First-principles data

| Formula | Symmetry | Functional | Result | experiment |
|---|---|---|---|---|
| B1 lead telluride | - | PBE+D3 | compressional wave velocity vp 3.09 km/s; transverse sound velocity 1.80 km/s; θD 173 K | longitudinal speed of sound = 2900 m/s (NaCl type), transverse speed of sound = 1559 m/s, Debye temperature = 125 K (cubic, single crystal) |
| cubic In1 Li1 | Fd-3m | r²SCAN | compressional wave velocity vp 3.60 km/s; transverse sound velocity 1.97 km/s; θD 230 K | - |
| monoclinic potassium lutetium tungstate | C2/c | LAK | compressional wave velocity vp 4.56 km/s; transverse sound velocity 2.25 km/s; θD 312 K | Debye temperature = 303 K (calorimetric, T^3 term of the low-temperature heat capacity) |
| Hf2InC MAX phase | P63/mmc | r²SCAN | compressional wave velocity vp 4.92 km/s; θD 377 K | Debye temperature = 330 K (211 MAX phase, calorimetric) |
| rhodium | - | vdW-DF2 | compressional wave velocity vp 5.51 km/s; transverse sound velocity 3.13 km/s; θD 415 K | longitudinal speed of sound = 6190 m/s, transverse speed of sound = 3.64 km/s (polycrystal), Debye temperature = 480 K (0 K) |
| fluorite-type lutetium dihydride | Fm-3m | r2SCAN+rVV10 | compressional wave velocity vp 4.47 km/s; transverse sound velocity 2.67 km/s; θD 402 K | Debye temperature = 361 K |
| hcp scandium | P63/mmc | LAK | compressional wave velocity vp 6.04 km/s; transverse sound velocity 3.53 km/s; θD 393 K | longitudinal speed of sound = 5.57 km/s (polycrystal, transducer transit time), transverse speed of sound = 3.07 km/s (polycrystal, transducer transit time), Debye temperature = 360 K (low-temperature value) |
| full-Heusler Ni2ZrSn | - | LAK | compressional wave velocity vp 5.06 km/s; transverse sound velocity 2.44 km/s; θD 318 K | Debye temperature = 318 K (calorimetric, low-temperature specific heat) |
| titanium nitride | - | BEEF-vdW | compressional wave velocity vp 9.86 km/s; transverse sound velocity 5.87 km/s; θD 908 K | longitudinal speed of sound = 9.4 km/s (Brillouin scattering), transverse speed of sound = 5.72 km/s (Brillouin scattering), Debye temperature = 636 K (rock-salt (B1)) |
| orthorhombic antimony selenide | Pnma | AM05 | compressional wave velocity vp 2.30 km/s; transverse sound velocity 1.25 km/s; θD 123 K | Debye temperature = 240 K (80 K) |
| stibnite Sb2S3 | Pnma | optB88-vdW | compressional wave velocity vp 3.30 km/s; transverse sound velocity 1.83 km/s; θD 199 K | Debye temperature = 310 K (orthorhombic) |
| cubic erbium aluminum garnet | Ia-3d | revPBE+D3 | compressional wave velocity vp 7.11 km/s; transverse sound velocity 4.11 km/s; θD 616 K | Debye temperature = 630 K |
| rock-salt EuTe | Fm-3m | revPBE+D3 | compressional wave velocity vp 3.21 km/s; transverse sound velocity 1.93 km/s; θD 188 K | Debye temperature = 140 K (calorimetric, specific heat) |
| zinc-blende InP | F-43m | revPBE+D3 | compressional wave velocity vp 4.73 km/s; transverse sound velocity 2.52 km/s; θD 283 K | longitudinal speed of sound = 5.13 km/s, transverse speed of sound = 3.1 km/s, Debye temperature = 321 K |
| pyrite iron disulfide | - | optB88-vdW | compressional wave velocity vp 8.14 km/s; transverse sound velocity 5.16 km/s; θD 708 K | longitudinal speed of sound = 8000 m/s (pyrite, average velocity for the mineral), transverse speed of sound = 5.166 km/s (pyrite), Debye temperature = 645 K (calorimetric, from T^3 region of heat capacity) |
| iridium | - | r2SCAN+D4 | compressional wave velocity vp 5.62 km/s; transverse sound velocity 3.29 km/s; θD 448 K | longitudinal speed of sound = 5.38 km/s (298 K), transverse speed of sound = 3.14 km/s (cubic, 0 K), Debye temperature = 420 K (calorimetric, fit of specific heat) |
| rutile tin dioxide | P42/mnm | r2SCAN+rVV10 | compressional wave velocity vp 7.04 km/s; transverse sound velocity 3.76 km/s; θD 532 K | longitudinal speed of sound = 7.05 km/s, transverse speed of sound = 3.4 km/s (cassiterite, mean value for mineral), Debye temperature = 570 K |
| lithium fluoride | - | rev-vdW-DF2 | compressional wave velocity vp 7.29 km/s; transverse sound velocity 4.44 km/s; θD 721 K | longitudinal speed of sound = 7.2 km/s (298 K), transverse speed of sound = 4.29 km/s (298 K), Debye temperature = 730 K (calorimetric, near 0 K, from T^3 law) |
| ferroelectric lithium tantalate | R3c | rev-vdW-DF2 | compressional wave velocity vp 5.80 km/s; transverse sound velocity 3.47 km/s; θD 519 K | longitudinal speed of sound = 6.19 km/s (acoustic velocity for backward Brillouin scattering), transverse speed of sound = 3.6 km/s, Debye temperature = 452 K (diffraction, tantalum-rich crystal, X-ray Debye-Waller factor) |
| hcp cadmium | - | optB88-vdW | compressional wave velocity vp 2.69 km/s; transverse sound velocity 1.24 km/s; θD 144 K | longitudinal speed of sound = 2.78 km/s (plate (bulk) velocity), transverse speed of sound = 1.5 km/s (293 K, isotropic solid), Debye temperature = 209 K (calorimetric, low-temperature limit) |
| tetragonal Gd1 Rh2 Si2 | I4/mmm | optB88-vdW | compressional wave velocity vp 5.63 km/s; transverse sound velocity 3.22 km/s; θD 415 K | - |
| orthorhombic iron disilicide | - | optB88-vdW | compressional wave velocity vp 8.25 km/s; transverse sound velocity 4.97 km/s; θD 703 K | Debye temperature = 630 K (0 K, calorimetric, heat capacity) |
| rhombohedral bismuth | - | LAK | compressional wave velocity vp 1.96 km/s; transverse sound velocity 1.03 km/s; θD 89.9 K | longitudinal speed of sound = 2.18 km/s (polycrystal, 293 K), transverse speed of sound = 1.1 km/s (293 K, isotropic solid), Debye temperature = 117 K (calorimetric, low temperature) |
| La3Te4 | I-43d | rev-vdW-DF2 | compressional wave velocity vp 3.63 km/s; transverse sound velocity 1.96 km/s; θD 205 K | Debye temperature = 205 K (calorimetric, low-temperature heat capacity) |
| orthorhombic iron diselenide | - | r2SCAN+D3 | compressional wave velocity vp 6.09 km/s; transverse sound velocity 3.81 km/s; θD 491 K | Debye temperature = 366 K (calorimetric, low-temperature limit) |
| Heusler Pd2HfAl | - | r2SCAN+D3 | compressional wave velocity vp 4.39 km/s; transverse sound velocity 1.51 km/s; θD 202 K | Debye temperature = 177 K (cubic Heusler, calorimetric, heat capacity) |
| hexagonal tungsten carbide | - | AM05 | compressional wave velocity vp 7.16 km/s; transverse sound velocity 4.34 km/s; θD 655 K | longitudinal speed of sound = 6900 m/s, transverse speed of sound = 4.4 km/s (ceramic, 98.5% dense, sound velocity measurement), Debye temperature = 493 K (calorimetric) |
| cubic Al20 La1 Ti2 | Fd-3m | AM05 | compressional wave velocity vp 7.43 km/s; transverse sound velocity 4.52 km/s; θD 577 K | - |
| LiAlO2 | P41212 | BEEF-vdW | compressional wave velocity vp 8.19 km/s; transverse sound velocity 4.66 km/s; θD 696 K | LiAlO2 (phase not stated): Debye temperature = 676 K (calorimetric, low-temperature heat capacity) |
| cubic Eu1 Ru4 Sb12 | Im-3 | LDA | compressional wave velocity vp 4.54 km/s; transverse sound velocity 2.42 km/s; θD 281 K | Debye temperature = 262 K (filled skutterudite, single crystal, calorimetric, with separate Einstein mode) |
| nickel | - | RPBE | compressional wave velocity vp 5.87 km/s; transverse sound velocity 3.21 km/s; θD 472 K | longitudinal speed of sound = 5814 m/s (293 K, unmagnetized, hard), transverse speed of sound = 2.989 km/s (polycrystal, ultrasonic), Debye temperature = 440 K (calorimetric, low-temperature limit) |
| Ta | Im-3m | BLYP | compressional wave velocity vp 3.96 km/s; transverse sound velocity 1.78 km/s; θD 224 K | longitudinal speed of sound = 4.19 km/s (polycrystal, ambient reference value in a shock-compression study), transverse speed of sound = 2036 m/s (293 K), Debye temperature = 240 K (low-temperature value) |